Computed values

CuGeSbTe in R-3m; r2SCAN+rVV10; magnetization M: 0.00 μ_B/atom
Cd3(CO3)2 in P-1; DFT (r2SCAN); volumetric mass density: 4.86 g/cm³; cohesive energy Ec: 4.49 eV/atom
In16TlSe7S16 in Pmm2; HSEsol; theoretical band-gap energy: 1.00 eV
MgB2N2 in R-3m; r2SCAN+rVV10; volumetric mass density: 3.41 g/cm³; decomposition energy (negative if stable): 377 meV per atom; cohesive energy Ec: 5.55 eV/atom
wolframite-type nickel tungstate; r2SCAN+U+rVV10; theoretical lowest direct bandgap: 3.26 eV; theoretical Eg^SOC: 3.10 eV [experiment: band gap 2.97 eV (wolframite); NiWO4 (P2/c): smallest direct gap 3.0 eV (nanostructure, UV-Vis-NIR absorbance)]
Nb4O11 in C2; DFT (r2SCAN); volumetric mass density: 5.18 g/cm³; decomposition energy (negative if stable): 122 meV per atom; cohesive energy Ec: 6.38 eV/atom
Zn7Hg7GdLiSe8S8 in Cm; r2SCAN+rVV10 (remark: the magnetic order is undecided); maximum magnetic moment on an individual atom: 6.97 μ_B; saturation magnetisation μ_0M_s: 0.11 T; ferromagnetic stabilization energy relative to the lowest competing magnetic order: -1 meV per magnetic atom
TlSc3B4O12 in R32; r2SCAN+rVV10; ΔHf: -2.91 eV/atom
Ta2Te3O14 in P21/c; DFT (r2SCAN); ΔHf: -1.72 eV/atom
NiCo3 in Pm-3m, (111) facet; DFT (r2SCAN); r2SCAN E_ads(H2S, molecular): -0.51 eV
HgAg2SiO4 in Fmm2; hybrid DFT (HSE06); theoretical band-gap energy: 1.15 eV
ZnCu2Ca2SrSi3 in Cmcm, (011) facet; DFT-LDA; electron work function: 3.87 eV
tin diselenide in Pnma; r2SCAN+rVV10; ΔHf: -0.42 eV/atom [experiment: SnSe2 (P-3m1): formation enthalpy -124.7 kJ/mol (298 K)]
Si2O3S2 in C2/c; DFT (r2SCAN); G: 25 GPa; Young's modulus E: 57 GPa
cobalt arsenide in Pnma, (101) facet; DFT (r2SCAN); surface energy: 1.07 J m⁻²
LuP2O2N3 in P21/c; DFT (r2SCAN); volumetric mass density: 5.41 g/cm³; decomposition energy (negative if stable): 56 meV per atom; cohesive energy Ec: 5.69 eV/atom
Al3YC3 in P63/mmc; r2SCAN+rVV10; ΔHf: -0.45 eV/atom
Rb2Co3Ni6In6Sn5 in R3m; r2SCAN+rVV10; volume per atom: 20.4 Å³ per atom
In4Se5 in Pbcm; r2SCAN+rVV10; volumetric mass density: 5.40 g/cm³; decomposition energy (negative if stable): 52 meV per atom; cohesive energy Ec: 3.29 eV/atom
Re3Ge7 in Cmcm; DFT (r2SCAN); ΔHf: 0.03 eV/atom
trivanadium heptoxide in C2; DFT (r2SCAN); volumetric mass density: 3.80 g/cm³; decomposition energy (negative if stable): 10 meV per atom; cohesive energy Ec: 5.91 eV/atom; total DOS at the Fermi energy: 0.09 per eV per atom [experiment: V3O7 (C2/c): density 3.58 g/cm³]
CuPt6IrSi4 in P-43m; DFT (r2SCAN); G: 72 GPa; Young's modulus E: 194 GPa
trigonal iridium ditelluride; DFT (r2SCAN); magnetization M: 0.00 μ_B/atom
CaLi2SiS4 in I-42m; r2SCAN+rVV10; ΔHf: -1.53 eV/atom
Mg22Li2N7F25 in Pmm2; r2SCAN+rVV10; volumetric mass density: 3.16 g/cm³; decomposition energy (negative if stable): 48 meV per atom; cohesive energy Ec: 4.65 eV/atom
VUKO6 in P21/c, point defect N_O; the study of a defect (r2SCAN, against HSE06's band edges); E_f(defect) at EF = (EV + EC)/2 for the most favorable chemical potentials: 3.47 eV
Eu2Pd3Ag14 in R-3m, (01-15) surface; DFT (r2SCAN); surface energy: 1.06 J m⁻²
copper(II) nitrate in P41212, (001) facet; r2SCAN+U+rVV10; ionization energy: 8.22 eV
Mg3Se2S in Cc, (101) facet; r2SCAN+rVV10; surface energy: 0.68 J m⁻²
Ti2Si3Se in Cmcm; r2SCAN+rVV10; theoretical band-gap energy: 0.00 eV
Mg12AsTe10Br in P-42m; hybrid DFT (HSE06); theoretical band-gap energy: 2.92 eV
V2TiCaO7 in Pnma; r2SCAN+U; theoretical band-gap energy: 2.33 eV